Computed values

| formula | space group | case | method | remark | result | lab value |
|---|---|---|---|---|---|---|
| monoclinic Sn2Ge2SSe3 | Pm, #6 | 2D slab, 2 layers thick | GLLB-SC | - | hole mass (harmonic mean over directions) 0.291 m_e | - |
| WSeTe | - | Sb replacing W (SbW) in a sheet, on 1 of 12 sublattice sites | vdW-DF-cx | - | largest spin moment on one atom 0.106 μB | - |
| rhombohedral LuGaO3 | R3c, #161 | (11-20) slab, 8.1 Å thick film | DFT (r2SCAN) | - | mean distance to the nearest neighbour 1.935 Å; distance between the film's outermost nuclei 7.062 Å; shortest distance between two atoms 1.841 Å | - |
| rhombohedral Sb2Se3 | R-3m, #166 | 2D slab, 3 layers thick | DFT-LDA | - | ionization energy 5.14 eV | Sb2Se3 (orthorhombic, Pbnm setting, Pnma): ionisation energy 5.13 eV ((100) face, XPS valence band edge and secondary electron cut-off) |
| orthorhombic Fe2Ni | Cmme, #67 | (110) slab, 3.5 Å thick film | DFT (PBEsol) | - | mean distance to the nearest neighbour 2.290 Å; shortest distance between two atoms 2.214 Å | - |
| Pb2SSe | P3m1 | (11-20) surface, 7.6 Å film | DFT (PBEsol) | - | electron affinity 3.10 eV | - |
| HfNI | - | Se replacing I (SeI) in a sheet, on 1 of 8 sublattice sites | DFT (PBE) | doubtful | work function 5.08 eV | - |
| orthorhombic MgCuAg | Imma, #74 | - | DFT (PBE) | doubtful: it includes the strain energy of another functional's geometry | energy of formation -0.06 eV/atom | - |
| Ta2O2F3 | C2/c | - | DFT (PBE) | - | lattice constant a 13.11 Å; lattice constant b 5.244 Å; lattice constant c 5.756 Å | - |
| rhombohedral CaGa2Sb2 | R-3m, #166 | neutral Ga vacancy (VGa), relative to the pure elements, supercell of 35 atoms | SevenNet-0 (machine-learned potential) | - | defect formation energy 0.91 eV | - |
| tetragonal CuRh2Se4 | I41/amd, #141 | neutral Rh-on-Cu antisite defect (RhCu), periodic cell with 28 atoms | DFT (r2SCAN) | - | density of states within about 0.4 eV of the Fermi level 0.466 states/eV per atom | - |
| Sn4Si4C5Ge3 | Pm | - | r²SCAN+SOC | doubtful: it includes the strain energy of another functional's geometry | energy of formation 0.47 eV/atom | - |
| rhombohedral InGa2AlAs4 | R3m, #160 | N replacing As (NAs) (next to 4 Ga), on 1 of 16 sublattice sites | r²SCAN+rVV10 | doubtful: it includes the strain energy of another functional's geometry | substitution energy 1.63 eV | - |
| Na3VO4 | I-42m | - | DFT (PBEsol) | - | calculated smallest direct gap 4.074 eV | - |
| BiSbSTe2 | R3m | sheet, 1 layer | PBE+D3(BJ) | - | mean distance to the nearest neighbour 2.921 Å; height between the outermost atoms 7.248 Å; lattice constant a 4.161 Å | - |
| tetragonal HfC | I4/mmm, #139 | P replacing C (PC), -0.8% biaxial strain in the (001) plane, 1/16 doping | revPBE | - | density of states within about 0.4 eV of the Fermi level 0.150 states/eV per atom | - |
| tetragonal MgCdS2 | P4/mmm, #123 | (110) slab, 13.3 Å thick film | DFT (PBEsol) | - | mean distance to the nearest neighbour 2.606 Å; distance between the film's outermost nuclei 10.92 Å; shortest distance between two atoms 2.497 Å | - |
| half-Heusler NiMnSb | F-43m | (110) surface, 10.3 Å film | DFT (PBEsol) | - | work function 4.52 eV | - |
| C49 TiSi2 | Cmcm, #63 | Sb replacing Si (SbSi) (12-fold site), x_Sb = 25% | LAK | - | density of states within about 0.4 eV of the Fermi level 0.514 states/eV per atom | - |
| 1T-HfS2 | P-3m1 | sheet, 1 layer | PBE0@PBE | - | calculated band gap 2.80 eV | bulk HfS2 (P-3m1): band gap 1.96 eV |
| Li2Fe2CS | P4mm | - | DFT (PBEsol) | - | lattice constant a 3.506 Å; lattice constant c 5.385 Å | - |
| VO2 | - | (100) film, about 11 Å thick, with S for the outermost O | DFT (PBEsol) | - | net moment 0.32 μB/atom | - |
| orthorhombic Fe2PtPd | Pmmm, #47 | (110) slab, 8.7 Å thick film | revPBE | - | net moment 1.68 μB/atom | - |
| trigonal Sn2SSe2Te | P3m1, #156 | Bi replacing Te (BiTe), -1% biaxial strain in the (0001) plane (indexed on the ordered cell), 1 in 4 | PBE+D3 | - | density of states within about 0.4 eV of the Fermi level 0.311 states/eV per atom | - |
| CdMnBr4 | - | 2D slab | WC | - | mean electron mass 0.99 m_e | - |
| monoclinic Mn2IrPt | C2/m, #12 | - | DFT (r2SCAN) | not the ground state | net moment 1.74 μB/atom | - |
| tetragonal MgLa2Ni2 | P4/mbm, #127 | neutral La vacancy (VLa), relative to the pure elements, supercell of 30 atoms | r²SCAN+rVV10 | doubtful: it includes the strain energy of another functional's geometry | defect formation energy 3.23 eV | - |
| trigonal ScAlN2 | P3m1, #156 | (11-20) slab, 5.0 Å thick film | DFT-LDA | - | calculated band gap 1.74 eV | - |
| In4AlGa3P4As4 | P1 | - | r²SCAN+D3(BJ) | doubtful: it includes the strain energy of another functional's geometry | energy of formation -0.42 eV/atom | - |
| high-temperature tetragonal NbPO5 | - | - | DFT (PBE) | - | elastic constant C44 34.04 GPa; Poisson's ratio (Hill average) 0.241; longitudinal speed of sound in a polycrystal 6.144 km/s; transverse speed of sound in a polycrystal 3.588 km/s; elastic Debye temperature 508.2 K | - |
| monoclinic VNbS4 | Pm, #6 | 2D slab, 1-layer slab | DFT-LDA | doubtful | work function 6.28 eV | - |
| rhombohedral Bi2Te2Se | R-3m, #166 | Sb replacing Se (SbSe), -1% biaxial strain in the (0001) plane (indexed on the ordered cell), 25% Sb doping | PBE+D3(BJ) | - | lattice constant a 4.255 Å; mean distance from the doped site to its 6 nearest neighbours 3.121 Å; change in volume per atom -0.185 % | - |